formula & space group & case & method & remark & result & experiment \\
\hline
tetragonal Zr$_{4}$CN$_{2}$ & I4/mmm & +3% uniaxial strain along [110], other dimensions held & GGA-PBEsol & - & mean distance to the closest neighbouring atom 2.273 angstrom; min. Zr–1NN distance 2.208 angstrom; largest Zr–ligand distance in the first coordination shell 2.323 angstrom & - \\
NbWSe2Te2 & P3m1 & - & LDA & doubtful: it includes the strain energy of another functional's geometry & heat of formation -0.5 eV per atom & - \\
orthorhombic BaSrHfZrO$_{6}$ & Pmmm & +1% uniaxial strain along [001], other dimensions held & GGA-PBEsol & doubtful & m$_{h}$* (harmonic average over directions) 1.262 mₑ & - \\
α-quartz SiO2 & P3221 & - & HSE06 & - & theoretical minimum direct energy gap 7.879 eV & SiO2 (P42/mnm): optical gap = 8.75 eV (single crystal, 290 K, optical absorption threshold) \\
monoclinic SrLa$_{2}$P$_{2}$Cl$_{2}$ & Cc & -0.5% biaxial strain in the (001) plane & GGA-PBEsol & - & largest Cl–ligand distance in the first coordination shell 3.812 angstrom; out-of-plane strain ε$_{⊥}$ for the (001) orientation 0.389 % & - \\
hexagonal Pd$_{7}$Al$_{2}$Ga$_{2}$ & P$\bar{6}$m2 & - & MACE-MPA-0 (machine-learned potential) & - & atomic volume 16 Å³ per atom & - \\
Pb3S2Se & I4/mmm & - & GGA-PBEsol & - & atomic volume 27 Å³ per atom & - \\
CuPt-ordered Ga$_{2}$PAs & - & - & PBE0 & - & theoretical band gap 2.3 eV & Ga2PAs (alloy, F-43m): band gap = 2.0 eV (300 K) \\
4H-SiC & - & -2.4% biaxial strain in the (0001) plane & GGA-PBEsol & - & wavenumber of the lowest-lying optical phonon at the Brillouin zone centre (negative if imaginary) 187.4 cm⁻¹; average high-frequency dielectric constant 7.140; zero-frequency electronic refractive index (directional average) 2.672 & unstrained SiC (4H, P63mc): electronic permittivity = 6.78 (along c), refractive index = 2.6 (300 K, approximate, below the gap and above infrared absorption bands) \\
YNbO4 & P21 & -2.4% biaxial strain in the (100) plane & GW (G0W0 from PBE) & - & theoretical minimum direct energy gap 3.839 eV & unstrained YNbO4 (C2/c): optical gap = 4.3 eV (luminescence excitation spectrum) \\
trigonal Ba$_{2}$SbNbTe$_{6}$ & P$\bar{3}$m1 & - & GGA-PBEsol & - & theoretical band gap 0.0 eV & - \\
MgO & - & - & LDA & - & atomic volume 9 Å³ per atom & volume = 9.34 Å³/atom (diffraction) \\
SnSe & - & atomically thin sheet, -2% biaxial strain in its plane & GGA-PBEsol & - & mean distance to the closest neighbouring atom 2.701 angstrom; distance between the outermost atomic planes 2.772 angstrom; min. Sn–1NN distance 2.701 angstrom; largest Sn–ligand distance in the first coordination shell 2.938 angstrom & - \\
monoclinic YSc$_{2}$InN$_{4}$ & P2/m & +1% uniaxial strain along [001], other dimensions held & GGA-PBE & - & m$_{h}$* (harmonic average over directions) 0.413 mₑ; strain energy 1.232 meV atom⁻¹; stress along the uniaxial loading direction (positive for tension) 3.329 GPa & - \\
orthorhombic AlB$_{7}$P$_{8}$ & Pmm2 & at 1 GPa & GFN1-xTB (tight binding) & - & theoretical band gap 0.0 eV & - \\
orthorhombic Ca$_{2}$CdGeO$_{5}$ & Pmm2 & - & GGA-PBE & - & heat of formation -2.0 eV per atom & - \\
rhombohedral Tl$_{4}$C$_{3}$ & R$\bar{3}$m & - & PET-MAD-S 1.6 (machine-learned potential) & - & heat of formation 1.5 eV per atom & - \\
orthorhombic Ru$_{2}$Rh$_{3}$CoAl$_{6}$ & Pmmm & - & r²SCAN & - & heat of formation -0.9 eV per atom & - \\
A15 V3As & Pm-3n & +1.5% biaxial strain in the (110) plane & GGA-PBEsol & - & wavenumber of the lowest-lying optical phonon at the Brillouin zone centre (negative if imaginary) 146.1 cm⁻¹ & - \\
monoclinic GaAlAsP & Pm & - & PET-MAD-S 1.6 (machine-learned potential) & - & atomic volume 22 Å³ per atom & - \\
monoclinic Na$_{3}$LiNb$_{4}$O$_{12}$ & C2 & +1.5% biaxial strain in the (001) plane, other dimensions held & r²SCAN & - & strain energy 5.018 meV atom⁻¹; mean in-plane stress σ$_{∥}$ (positive = tensile) 3.867 GPa & - \\
V5B2Si & I4/mcm & +2% biaxial strain in the (001) plane, other dimensions held & WC & - & mean density of states in a window of roughly ±0.4 eV centred on E$_{F}$ 0.516 states/eV per atom & - \\
tetragonal Pb$_{2}$SnTiO$_{6}$ & P4mm & - & GGA-PBE & - & electron effective mass m* 0.53 mₑ & - \\
trigonal InGaAlAs$_{3}$ & P3m1 & - & GFN1-xTB (tight binding) & without LO-TO splitting & highest optical phonon frequency at Γ 341 cm⁻¹ & - \\